Q: What does DFT-r2SCAN give for orthorhombic Cs1 F4 I1 O1 (#62)?
A: The electronic dielectric constant is 2.23, the ε_ion is 3.17, the optical refractive index is 1.49, the birefringence is 0.023, the sub-bandgap reflectance is 0.039 and the electronic contribution to the polarizability is 10.0 Å³ per formula unit.

Q: What does DFT-r2SCAN give for monoclinic B1 Li1 O5 U1 (#14)?
A: The cell volume per atom is 12.6 A^3/atom.
In experiments on B1 Li1 O5 U1 (P21/c), the volume is 12.58 Å³/atom (diffraction).

Q: What does DFT-r2SCAN give for trigonal Ca1 N2 Zn2 (#164)?
A: The phonon free energy Fph(50 K) is 54 meV/atom, the phonon free energy Fph(100 K) is 52 meV/atom, the phonon free energy Fph(200 K) is 42 meV/atom, the phonon free energy Fph(298 K) is 22 meV/atom, the phonon free energy Fph(600 K) is -75 meV/atom and the phonon free energy Fph(1000 K) is -261 meV/atom.

Task: estimate the HSE06 + SOC result for electrons as charge carriers in rhombohedral La3 O6 Rh1 (#148) (remark: The electrons are so heavy that they may hop rather than move in bands, which the calculation assumes).
Answer: thermopower at room temperature for a doping level of 1e+18 cm⁻³ -770 μV K⁻¹, thermopower at room temperature for a doping level of 1e+19 cm⁻³ -571 μV K⁻¹, thermopower at room temperature for a doping level of 1e+20 cm⁻³ -373 μV K⁻¹ and thermopower at room temperature for a doping level of 1e+21 cm⁻³ -175 μV K⁻¹

Q: What does r2SCAN+U give for trigonal Cs1 F6 Fe3 O6 Se2 (#164) (300 K)?
A: The frequency at which the normalised accumulated lattice thermal conductivity for 100 nm crystallites reaches 50% is 85 1/cm and the frequency at which the normalised accumulated lattice thermal conductivity for 100 nm crystallites reaches 90% is 255 1/cm.

Q: What does r2SCAN+rVV10 give for hexagonal As2 Ba3 P1 (#189)?
A: The per-axis rms displacement of Ba atoms from equilibrium at 0 K is 0.040 angstrom, the per-axis rms displacement of As atoms from equilibrium at 0 K is 0.047 angstrom and the per-axis rms displacement of P atoms from equilibrium at 0 K is 0.058 angstrom.

Q: What does r2SCAN+U and HSE06 give for BaLuCuFeO5 (P4mm)?
A: The elastic modulus c11 is 281 GPa, the elastic modulus c12 is 168 GPa, the elastic modulus c13 is 71.6 GPa, the elastic modulus c33 is 103 GPa, the elastic modulus c44 is 50.5 GPa and the elastic modulus c66 is 130 GPa.

Q: What does r2SCAN+rVV10 give for Li3LaTe3 (R-3) (at 300 K)?
A: The frequency at which the normalised accumulated lattice thermal conductivity for 100 nm crystallites reaches 50% is 36 1/cm and the frequency at which the normalised accumulated lattice thermal conductivity for 100 nm crystallites reaches 90% is 97 1/cm.

Task: estimate the DFT-r2SCAN result for Y3IrO6 (R-3).
Answer: ΔE_hull 78 meV/atom, cohesion energy 6.70 eV atom⁻¹, density ρ 6.83 g/cm3 and formation energy per atom including spin-orbit coupling -3.056 eV atom⁻¹

Q: What does DFT-r2SCAN give for Ag2BeSnS4 (I-42m) (remark: without LO-TO splitting)?
A: The highest-frequency Γ mode without LO–TO splitting is 540 1/cm.

Task: estimate the HSE06 + SOC result for monoclinic Mg1 P1 Te3 (#12).
Answer: intrinsic σ/τ along the most conductive axis at 900 K 0.0022 ×10¹⁸ per Ω m s, electrical conductivity divided by relaxation time (undoped, second-best conducting axis, 900 K) 0.0019 ×10¹⁸ per Ω m s and smallest eigenvalue of the σ/τ tensor at zero doping and 900 K 0.00054 ×10¹⁸ per Ω m s

Task: estimate the PBEsol + SOC result for NiAs-type IrSn (#194).
Answer: superconducting pairing gap 0.017 meV, London penetration length 40 nm, ξ 7000 nm, electronic heat capacity coefficient renormalised by electron-phonon coupling 2.8 mJ/(K² mol of formula units), density of states at the Fermi level for both spins 0.44 per eV per atom and ħΩ_p 5.9 eV

Task: estimate the r2SCAN + SOC result for electrons as charge carriers in hexagonal Tl3AsO4 (thallous arsenate) (#173).
Answer: thermopower at 600 K for a doping level of 1e+18 cm⁻³ -638 μV K⁻¹, thermopower at 600 K for a doping level of 1e+19 cm⁻³ -443 μV K⁻¹, thermopower at 600 K for a doping level of 1e+20 cm⁻³ -267 μV K⁻¹ and thermopower at 600 K for a doping level of 1e+21 cm⁻³ -112 μV K⁻¹

Task: estimate the DFT-r2SCAN result for Y6RhO12 (R-3) (at 600 K).
Answer: cubic force at classical thermal amplitudes (% of harmonic) 21, % of heat-carrying phonon scattering from 4ph processes 15 and coherences' conductivity κC as a percentage of total lattice thermal conductivity 30

Q: What does DFT-r2SCAN give for wurtzite-kesterite Ag2ZnSiS4 (300 K)?
A: The lattice thermal conductivity (kL) is 0.59 W/m-K, the isotopically pure lattice thermal conductivity is 0.60 W/m-K, the lattice thermal conductivity including grain-boundary scattering (100 nm grains) is 0.48 W/m-K, the thermal diffusivity of the lattice is 0.33 mm²/s, the CV is 1.77 MJ/(m³ K) and the heat-capacity-weighted relative anharmonic linewidth (% of phonon frequency) is 4.2.

Task: estimate the DFT-r2SCAN result for MgS2 (Pa-3).
Answer: ΔHf -1.11 eV atom⁻¹